At the DFT (PBEsol) level, Nb₂Ge₃C₅ (R3m) shows a heat of formation of 0.41 eV atom⁻¹. According to r2SCAN meta-GGA, Ga2Al3Sb5 (Imm2) (-0.75% biaxial strain in the (100) plane) has a lattice constant a of 4.383 Å, a cell parameter along the b axis of 21.63 Å, a c of 6.113 Å, a crystal density of 4.753 g/cc, an average nearest-neighbour interatomic distance of 2.652 Å and a shortest bond length from Ga to its first coordination sphere of 2.643 Å. According to DFT (PBE), MoNbO₄ (Cmmm) (P = 2 GPa) has a lattice constant a of 6.976 Å, a cell parameter along the b axis of 7.013 Å, a c of 2.817 Å, a crystal density of 6.094 g/cc, an average nearest-neighbour interatomic distance of 2.002 Å and a mean distance between the molybdenum site and the 6 closest atoms of 2.026 Å. According to MACE-MPA-0 (machine-learned potential), VInO₄ (I4₁/a) (uniaxially strained by +1.5% along [110]) has a V/N of 11.5 Å³ per atom. In experiments on unstrained VInO4 (Cmcm), the volume is 13.53 Å³/atom (diffraction). According to r2SCAN meta-GGA, GaMn₃Li₂O₈ (R3̄m) (P = 12 GPa) has a net spin moment of 0.57 μB per atom. According to DFT (PBE), GaCu (P4/mmm) has a crystal density of 7.829 g/cc, an average nearest-neighbour interatomic distance of 2.698 Å, a lattice constant a of 2.747 Å, a c of 3.746 Å and a mean distance between the gallium site and the 12 closest atoms of 2.715 Å. At the DFT (PBEsol) level, MoVGe₄ (P2₁/m) (uniaxially strained by -1% along [100]) shows a density of states within about 0.4 eV of the Fermi energy of 0.431 states/eV per atom, a strain energy of 1.142 meV per atom and a uniaxial stress σ (positive in tension) of -2.252 GPa. At the SevenNet-l3i5 (machine-learned potential) level, RuSi (P6̄m2) shows a V/N of 13.4 Å³ per atom.